Computed values

Task: estimate the DFT-r2SCAN result for magnesium sulfate (Cmcm, orthorhombic) (at 2.5 GPa).
Answer: volume 10.6 Å³ per atom
As measured, MgSO4 (Cmcm) at ambient pressure has a volume of 10.96 Å³/atom (4 K, diffraction).

Q: What does rVV10 give for BiSb3S4Te2 (Cm, monoclinic) (-1% uniaxial strain along [010]) (remark: without LO-TO splitting)?
A: The highest zone-center phonon frequency is 238 cm⁻¹.

Q: What does r2SCAN+D4 give for CaZn2Cu4 (I4/mmm)?
A: The density of states within about 0.2 eV of the Fermi level is 0.335 states/eV per atom.

Q: What does rVV10 give for lithium oxide (LiO8) (F222, orthorhombic)?
A: The volume is 10.1 Å³ per atom.

Q: What does MACE-MPA-0+D3(BJ) (machine-learned potential) give for calcium lanthanum yttrium oxide (Ca3LaY3O9) (R3, rhombohedral)?
A: The lowest optical phonon at the zone centre (negative if imaginary) is 76.61 cm⁻¹.

Task: estimate the DFT-PBEsol result for silicon diselenide (Fdd2, orthorhombic) (on the lattice of GeSe2) (remark: without LO-TO splitting).
Answer: highest zone-center phonon frequency 470 cm⁻¹
In the lab, unstrained SiSe2 (bulk chain structure of edge-sharing tetrahedra, Ibam) shows a highest zone-centre phonon of 515 cm⁻¹ (Raman).

Q: What does DFT-r2SCAN give for Ag5Cu (P4/mmm)?
A: The formation energy is 0.04 eV per atom.

Q: What does DFT-PBEsol give for scandium copper selenide (ScCuSe2) (C2/m, monoclinic)?
A: The bulk modulus is 63 GPa.

Q: What does SevenNet-0 (machine-learned potential) give for cobalt aluminum germanide (Co2Al2Ge) (P-3m1, trigonal)?
A: The lowest optical phonon at the zone centre (negative if imaginary) is 105.0 cm⁻¹.

Task: estimate the DFT-HSE06 result for calcium scandium sulfide (Ca2ScS3) (P-3m1, trigonal) (on the lattice of Ca2YS3).
Answer: density of states within about 0.2 eV of the Fermi level 0.269 states/eV per atom

Q: What does DFT (LDA) give for MgTiRhIn (F-43m) (remark: doubtful)?
A: The static dielectric constant is 41.4.

Q: What does DFT-PBEsol give for mercuric oxide (R3m, rhombohedral)?
A: The volume is 17.5 Å³ per atom.
Measurements on HgO (Imm2) find a volume of 16.13 Å³/atom (diffraction).